Q: What does SevenNet-0 (machine-learned potential) give for hexagonal ZrWN$_2$ (P-6m2)?
A: The formation energy is -0.74 eV per atom.

Task: estimate the DFT-LDA result for In4Te3 (R-3m).
Answer: formation energy -0.25 eV per atom
Measurements on In4Te3 (Pnnm) find a formation enthalpy of -235.5 kJ/mol (powder, 298.15 K, bomb calorimetry of the reaction with Te to InTe).

Task: estimate the PET-MAD-S 1.6 (machine-learned potential) result for monoclinic Y$_3$Sc$_2$InN$_6$ (Cm).
Answer: formation energy -1.70 eV per atom

Q: What does PET-OMAD-S (machine-learned potential) give for perovskite BaZrS3 (Pnma)?
A: The formation energy is -1.89 eV per atom.

Q: What does rev-vdW-DF2 give for rock-salt LiCl (Fm-3m)?
A: The formation energy is -2.01 eV per atom.
In experiments on it, the formation enthalpy is -408.6 kJ/mol (298 K).

Task: estimate the r2SCAN+rVV10 result for monoclinic HfTi$_3$Si$_4$ (Pm) (remark: doubtful: it includes the strain energy of another functional's geometry).
Answer: formation energy -0.81 eV per atom

Q: What does PET-OMAD-S (machine-learned potential) give for MgHg3S2Se2 (P3m1)?
A: The formation energy is -0.44 eV per atom.

Q: What does r²SCAN give for a sheet of In2SbAsSe3Te3 (remark: doubtful: it includes the strain energy of another functional's geometry)?
A: The formation energy is -0.26 eV per atom.

Task: estimate the r²SCAN result for trigonal ZrTa (P-3m1) (remark: doubtful: it includes the strain energy of another functional's geometry).
Answer: formation energy 0.29 eV per atom

Q: What does MACE-MPA-0 (machine-learned potential) give for monoclinic In$_3$AlO$_6$ (Cm)?
A: The formation energy is -1.95 eV per atom.

Q: What does GGA-PBEsol give for orthorhombic MgNiF$_4$ (Cmmm)?
A: The formation energy is -2.60 eV per atom.

Q: What does GGA-PBEsol give for NaSn2 (Fmmm)?
A: The formation energy is -0.13 eV per atom.
When NaSn2 (phase not stated) is measured, the formation enthalpy is -20 kcal/mol (298 K).

Task: estimate the GGA-PBE result for Ti6IrCu (Pm-3) (remark: doubtful: it includes the strain energy of another functional's geometry).
Answer: formation energy -0.30 eV per atom

Task: estimate the GGA-PBE result for orthorhombic Mn$_2$FeCoP$_2$ (Pmc2$_1$).
Answer: formation energy -0.60 eV per atom

Task: estimate the r²SCAN result for tetragonal Sr$_2$HfSnO$_6$ (P4/mmm) (input structure in space group P4/mmm) (remark: doubtful: it includes the strain energy of another functional's geometry).
Answer: formation energy -3.04 eV per atom

Q: What does revTPSS give for tetragonal NaLaZr$_2$O$_6$ (P4/mmm) (remark: doubtful: it includes the strain energy of another functional's geometry)?
A: The formation energy is -3.18 eV per atom.

Q: What does PET-MAD-S 1.6 (machine-learned potential) give for rhombohedral Sn$_4$Se$_3$Te (R-3m)?
A: The formation energy is -0.38 eV per atom.

Q: What does vdW-DF-cx give for hexagonal germanium carbide (GeC) (P6$_3$/mmc) (remark: doubtful: it includes the strain energy of another functional's geometry)?
A: The formation energy is 1.25 eV per atom.

Q: What does PBE+U give for cubic Cs$_4$MnCu$_3$F$_{12}$ (Im-3m)?
A: The formation energy is -2.46 eV per atom.

Task: estimate the GGA-PBE result for orthorhombic TiSO$_5$ (Pnma).
Answer: formation energy -2.03 eV per atom
Experiment gives TiSO5 (phase not stated) a formation enthalpy of -1637 kJ/mol, or -2.4238 eV/atom (298 K).

Q: What does revTPSS give for orthorhombic SrPbPI (Pmm2) (remark: doubtful: it includes the strain energy of another functional's geometry)?
A: The formation energy is -0.63 eV per atom.

Q: What does LAK give for orthorhombic Ni$_3$Zn$_3$GaSb (Amm2) (remark: doubtful: it includes the strain energy of another functional's geometry)?
A: The formation energy is 0.04 eV per atom.

Q: What does LAK give for HfTi3O8 (Pm) (remark: doubtful: it includes the strain energy of another functional's geometry)?
A: The formation energy is -3.42 eV per atom.

Task: estimate the GGA-PBE result for ordered CdS0.25Se0.25Te0.5 (P3m1) (P3m1 ordering, 10% unlike pairs).
Answer: formation energy -0.51 eV per atom

Task: estimate the AM05 result for rhombohedral Ge$_3$Si$_3$N$_8$ (R3) (remark: doubtful: it includes the strain energy of another functional's geometry).
Answer: formation energy -0.60 eV per atom

Task: estimate the DFT-LDA result for monoclinic ZrTi$_3$Si$_4$ (Pm).
Answer: formation energy -0.89 eV per atom

Q: What does GGA-PBE give for tetragonal Co$_6$SnGeC$_2$ (P4/mmm) (remark: doubtful: it includes the strain energy of another functional's geometry)?
A: The formation energy is 0.04 eV per atom.

Q: What does SevenNet-l3i5 (machine-learned potential) give for hexagonal NaCuAs (P6$_3$/mmc)?
A: The formation energy is -0.21 eV per atom.

Task: estimate the MACE-MPA-0 (machine-learned potential) result for orthorhombic Ag$_8$S (Immm) (starting from the Immm structure).
Answer: formation energy 0.15 eV per atom

Q: What does SCAN give for rhombohedral SbAlP$_2$ (R3m)?
A: The formation energy is -0.10 eV per atom.

Task: estimate the PET-OMat-S (machine-learned potential) result for orthorhombic Fe$_2$Ga (Cmmm).
Answer: formation energy -0.01 eV per atom

Task: estimate the GGA-PBE result for rhombohedral K$_2$CdSe$_2$O$_6$ (R-3m).
Answer: formation energy -1.29 eV per atom